Q: What does PBE+U give for RbLiCoO2 (Cccm)?
A: The volume is 14.2 Å^3/atom.

Q: What does DFT (LDA) give for orthorhombic magnesium silicon nitride?
A: The volume is 10.4 Å^3/atom.

Task: estimate the DFT-r2SCAN result for Hf$_2$SrBaO$_6$ (P4/mmm, #123) (+2% uniaxial strain along [110]).
Answer: volume 14.3 Å^3/atom

Task: estimate the PET-OMat-S (machine-learned potential) result for ordered Si$_{0.5}$Ge$_{0.5}$ (P3m1, #156) (+1.5% uniaxial strain along [0001]).
Answer: volume 22.2 Å^3/atom

Q: What does r2SCAN+D3(BJ) give for GaIn$_7$Te$_4$Se$_4$ (Pm, #6) (-1% uniaxial strain along [100])?
A: The volume is 32.0 Å^3/atom.

Task: estimate the PET-OMAD-S (machine-learned potential) result for B2 ZrRu (Pm-3m).
Answer: volume 16.8 Å^3/atom
As measured, it has a volume of 17.16 Å³/atom (diffraction).

Q: What does DFT-PBE give for TaTi$_2$HfSi$_4$ (Pmmm, #47) (at 16 GPa)?
A: The volume is 14.3 Å^3/atom.

Q: What does PET-OMat-S (machine-learned potential) give for galena (PbS) (Fm-3m) (+1% biaxial strain in the (001) plane)?
A: The volume is 27.5 Å^3/atom.
In experiments on unstrained PbS (Fm-3m), the volume is 26.15 Å³/atom (diffraction).

Q: What does GFN1-xTB (tight binding) give for ordered GaP$_{0.5}$As$_{0.5}$ (P3m1, #156) (-2% biaxial strain in the (10-10) plane)?
A: The volume is 22.6 Å^3/atom.

Q: What does DFT-PBE give for MoW$_2$O$_9$ (Cmmm, #65) (+1.5% uniaxial strain along [010])?
A: The volume is 15.5 Å^3/atom.

Q: What does DFT-r2SCAN give for GaAl3P4 (Cm)?
A: The volume is 20.4 Å^3/atom.

Task: estimate the DFT-PBEsol result for InScO$_3$ (R32, #155) (at 2 GPa).
Answer: volume 12.0 Å^3/atom